{"formula": "BiAlSb2", "sg": "P-4m2", "xc": "DFT (PBE)", "remark": "without LO-TO splitting", "highest Γ-point phonon frequency [cm⁻¹]": 277}
{"formula": "tin silicide (Sn5Si9)", "sg": "R3m", "xc": "PET-OMAD-S (machine-learned potential)", "remark": "without LO-TO splitting", "highest Γ-point phonon frequency [cm⁻¹]": 446}
{"formula": "AgCuSn intermetallic", "sg": "P3m1", "xc": "MACE-MPA-0 (machine-learned potential)", "remark": "without LO-TO splitting", "highest Γ-point phonon frequency [cm⁻¹]": 160}
{"formula": "CSSc2", "sg": "P3m1", "xc": "PET-OMAD-S (machine-learned potential)", "remark": "without LO-TO splitting", "highest Γ-point phonon frequency [cm⁻¹]": 647}
{"formula": "ordered Sn1.5Ge0.5C", "sg": "Imm2", "xc": "PET-MAD-S 1.6 (machine-learned potential)", "remark": "without LO-TO splitting", "highest Γ-point phonon frequency [cm⁻¹]": 653}
{"formula": "AlC2CuO6", "sg": "R-3", "case": "+1.5% biaxial strain in the (0001) plane, other dimensions held", "xc": "MACE-MPA-0 (machine-learned potential)", "remark": "without LO-TO splitting", "highest Γ-point phonon frequency [cm⁻¹]": 1339}
{"formula": "GaS", "case": "sheet", "xc": "PBE+D3(BJ)", "remark": "without LO-TO splitting", "highest Γ-point phonon frequency [cm⁻¹]": 367}
{"formula": "titanium indium nitride (Ti3InN4)", "sg": "Pm-3m", "xc": "DFT (PBE)", "remark": "without LO-TO splitting", "highest Γ-point phonon frequency [cm⁻¹]": 609}
{"formula": "indium nitride (InN)", "sg": "F-43m", "xc": "PBE+D3(BJ)", "remark": "without LO-TO splitting", "highest Γ-point phonon frequency [cm⁻¹]": 451, "expt.": "InN (F-43m): highest zone-centre phonon = 457 cm⁻¹ (film, Raman scattering)"}
{"formula": "In2AlGaO6", "sg": "R3", "case": "-3% biaxial strain in the (0001) plane, other dimensions held", "xc": "DFT (PBE)", "remark": "without LO-TO splitting", "highest Γ-point phonon frequency [cm⁻¹]": 694}
{"formula": "wurtzite AlN", "sg": "P63mc", "case": "on the lattice of GaN", "xc": "DFT (PBEsol)", "remark": "without LO-TO splitting", "highest Γ-point phonon frequency [cm⁻¹]": 650, "expt.": "AlN (F-43m): highest zone-centre phonon = 646 cm⁻¹ (film, infrared spectroscopic ellipsometry)"}
{"formula": "zinc blende Si0.5Ge0.5", "case": "-1% uniaxial strain along [111]", "xc": "GFN1-xTB (tight binding)", "remark": "without LO-TO splitting", "highest Γ-point phonon frequency [cm⁻¹]": 340, "expt.": "Si0.5Ge0.5 (diamond-type random alloy, Fd-3m): highest zone-centre phonon = 490 cm⁻¹ (film, 300 K, Raman scattering)"}
{"formula": "tin oxide (SnO)", "case": "2D sheet, +2% biaxial strain in its plane", "xc": "SevenNet-0 (machine-learned potential)", "remark": "without LO-TO splitting", "highest Γ-point phonon frequency [cm⁻¹]": 394}
{"formula": "RuNiAl2 intermetallic", "sg": "P4/mmm", "case": "+1% biaxial strain in the (001) plane", "xc": "PET-OMat-S (machine-learned potential)", "remark": "without LO-TO splitting", "highest Γ-point phonon frequency [cm⁻¹]": 388}
{"formula": "Si2GeO6", "sg": "C2", "case": "-0.8% biaxial strain in the (010) plane", "xc": "rigid-ion Morse (force field)", "remark": "without LO-TO splitting", "highest Γ-point phonon frequency [cm⁻¹]": 1048}
{"formula": "lithium gallium telluride (LiGaTe2)", "sg": "R-3m", "xc": "PET-OMAD-S (machine-learned potential)", "remark": "without LO-TO splitting", "highest Γ-point phonon frequency [cm⁻¹]": 276, "expt.": "LiGaTe2 (I-42d): highest zone-centre phonon = 340 cm⁻¹ (Raman and infrared spectra)"}